Formula	Symmetry	Case	expt.	Method	Remark	Volume [Å³ per atom]
CuSnF₆	No. 2	ε_[010] = -4.5%, uniaxial	unstrained CuSnF6 (P-1): volume = 13.44 Å³/atom (diffraction)	HSE06 hybrid DFT	-	13.8
Ti₄Bi₂Sb₅As	No. 38	-1.2% isotropic strain within the (010) plane	-	DFT (PBEsol)	-	20.7
Ga3AsBi2	I-4m2	-	-	optB88-vdW	-	30.6
Cr₂In	No. 139	-	-	r2SCAN meta-GGA	-	14.4
AuInSn₂	No. 99	-	-	HSE06 hybrid DFT	doubtful: it relaxed to a cell whose proportions differ from the given one's by over 8%	24.0
AlRu	P4/mmm	-	AlRu (Pm-3m): volume = 13.39 Å³/atom (diffraction)	PET-OMAD-S (machine-learned potential)	-	13.2
CdSn₃O₄	No. 38	+1% isotropic strain within the (001) plane	-	rVV10	-	18.6
InAl₅PAs₅	No. 25	under an applied pressure of 4 GPa	-	r2SCAN meta-GGA	-	22.2
Nb2GaC MAX phase	P63/mmc	-1.5% biaxial strain in the (0001) plane	-	MACE-MPA-0 (machine-learned potential)	-	14.6
Ca₂LaInN	No. 123	-	-	HSE06 hybrid DFT	-	25.3
Mg₂In₂O₅	No. 160	ε_[0001] = +3%, uniaxial	-	r2SCAN meta-GGA	-	13.1
SrLu₂S₂H₄	No. 139	-	-	DFT (PBEsol)	-	14.1
Na₂Cu₂TiTe₄	No. 12	-	-	MACE-MPA-0 (machine-learned potential)	-	24.9
delafossite LuAgO₂	-	-	-	r2SCAN+rVV10	-	15.4
NaAgCdGeSe₄	No. 82	ε_[100] = +1%, uniaxial	-	PET-MAD-S 1.6 (machine-learned potential)	-	27.3
CsRb₂Au₃Sb₂	No. 166	-	-	r2SCAN meta-GGA	-	34.6
Ca₂Al₂Se₅	No. 164	-	-	r2SCAN+D3(BJ)	-	25.6
Ba2ZrSnO6	Fm-3m	at 3 GPa	-	r2SCAN meta-GGA	-	14.2
AgPtAs	No. 216	-	-	HSE06 hybrid DFT	-	19.1
Sr2Ru2NiIrAs4	C222	-	-	vdW-DF3-opt2	-	19.5
Ca₂Zn₃STe₄	No. 160	-	-	r2SCAN-L	-	31.7
MgCdSSe	No. 156	-	-	DFT (PBEsol)	-	25.4
TlIn₄I₄Br	No. 71	-	-	HSE06 hybrid DFT	-	42.5
ZrAl2Si	Cmcm	-	-	HSE06 hybrid DFT	-	16.6